DFT results

According to PBE+U, TlFeSi3O8 (space group P-1) has a volume per atom of 15.7 Å^3/atom.
According to LAK, Nb (niobium) (space group Im-3m) (uniaxial strain ∥ [001]: -3%) has a volume per atom of 18.8 Å^3/atom. When unstrained Nb (Im-3m) is measured, the volume is 18.56 Å³/atom (diffraction).
At the vdW-DF3-opt2 level, CTe2 (carbon ditelluride) (space group Pbcn) (remark: doubtful) shows an electron effective mass of 0.73 m₀.
According to GGA-PBEsol, CsCdCO3H (space group P-6m2) has a volume per atom of 15.6 Å^3/atom.
According to vdW-DF-C09, PbLaAlS4 (space group P21/m) (on the lattice of BaLaAlS4) has a calculated min. direct gap of 2.204 eV.
At the r2SCAN meta-GGA level, Li3TaNb2Co3Al3 (space group P1) (remark: doubtful: the gap is so narrow that the bands may be inverted) shows a hole effective mass (harmonic mean over directions) of 1.093 m₀.
At the DFT-LDA level, VPt2S2Se4 (space group P-3m1) (AFM, alternating (10-10) planes) shows a mean density of states in a window of roughly ±0.4 eV centred on EF of 0.485 states/eV per atom and a largest single-site spin moment (m_max) of 1.294 μB.
According to PET-MAD-S 1.6 (machine-learned potential), Sn2GePb5 (space group Amm2) has an enthalpy of formation of 0.17 eV/atom.
According to r2SCAN meta-GGA, Y2Pt3Pd3 (space group Pmmm) (+3% biaxial strain in the (001) plane) has a volume per atom of 17.6 Å^3/atom.
At the HSE06 hybrid DFT level, SrPtTeO6 (space group P312) shows an electron effective mass of 2.49 m₀.
At the r2SCAN+D3(BJ) level, C18H16N2O4 (space group P-1) shows a calculated min. direct gap of 2.850 eV.
At the GGA-PBEsol level, V6AlGa (space group P-4m2) shows a net magnetization of 0.00 μB per atom.
According to PET-OMat-S (machine-learned potential), NbMo2Pt2Si6 (space group Cm) has a bulk elastic modulus of 180 GPa.
At the HSE06+D3 level, Pt5S8Se2 (space group P-3m1) shows a calculated min. direct gap of 1.565 eV.
According to r2SCAN meta-GGA, In2AlPAs2 (space group P3m1) (at 3 GPa) has a calculated min. direct gap of 1.108 eV.
At the r2SCAN meta-GGA level, Ti3Ag3Au (space group Cmcm) (Cmcm order with 44% unlike pairs) (remark: doubtful: it includes the strain energy of another functional's geometry) shows an energy difference ΔE with respect to the Cmcm arrangement having 56% dissimilar-atom pairs of -7.548 meV per atom.
According to HSE06 hybrid DFT, Ba4Zn6TlInSn8 (space group I-42m) has a calculated bandgap of 0.00 eV.
According to TPSSh, Mg2CdZnTe4 (space group Cm) (-1% uniaxial strain along [001]) has a calculated min. direct gap of 2.217 eV.
At the vdW-DF-C09 level, cyclododecasulfur (sulfur) ((010)-plane biaxial strain: +1.6%) shows a calculated min. direct gap of 2.292 eV.
At the DFT-LDA level, Cd3PbTe4 (space group Pm-3m) (remark: doubtful: it includes the strain energy of another functional's geometry) shows an enthalpy of formation of -0.21 eV/atom.
According to r2SCAN+D3(BJ), C6H4F4Br2N2 (space group P-1) (remark: doubtful) has a hole effective mass (harmonic mean over directions) of 1.982 m₀.
According to r2SCAN meta-GGA, Au2CdSiS4 (space group I-42m) has a volume per atom of 22.0 Å^3/atom.
According to r2SCAN meta-GGA, Sn2Ge3Se2Te3 (space group Imm2) (+3% uniaxial strain along [001]) (remark: doubtful) has a distance from Ge to its farthest first-shell neighbor of 3.693 Å.
According to GGA-PBEsol, CoIn4Cu5 (space group P3m1) has an enthalpy of formation of 0.30 eV/atom.
According to r2SCAN meta-GGA, La4ZnPdN4 (space group Cmmm) has a mean density of states in a window of roughly ±0.2 eV centred on EF of 0.389 states/eV per atom.
At the HSE06 hybrid DFT level, Na2BaSiSe4 (space group I-42m) shows a calculated bandgap of 3.22 eV.
At the r2SCAN meta-GGA level, Zn2Ge3O8 (space group C2/m) shows a length of lattice vector a of 9.810 Å, a lattice parameter b of 5.703 Å, a lattice parameter c of 4.937 Å, a D_calc of 5.851 g/cm³, a mean nearest-neighbor separation of 1.891 Å and a lattice angle β of the conventional cell of 101.6 deg. As measured, Zn2Ge3O8 (ordered spinel, P4332) has a density of 5.72 g/cm³ (X-ray density).
At the OFR2 level, MoCr3Al2C2 (space group P3m1) ((10-10)-plane biaxial strain: +0.5%) shows a mean density of states in a window of roughly ±0.2 eV centred on EF of 0.749 states/eV per atom.
At the HSE06 hybrid DFT level, CsBrF2 (space group R-3m) (remark: doubtful) shows a hole effective mass (harmonic mean over directions) of 3.728 m₀.
At the GGA-PBEsol level, Pd2AgSn (space group P4/mmm) shows a volume per atom of 16.4 Å^3/atom.
At the rSCAN level, IrSi2 (space group Fm-3m) shows a calculated bandgap of 0.00 eV.
At the GGA-PBEsol level, MnFeCo3Ni3 (space group P4mm) (+1.2% biaxial strain in the (001) plane) shows a net magnetization of 1.38 μB per atom.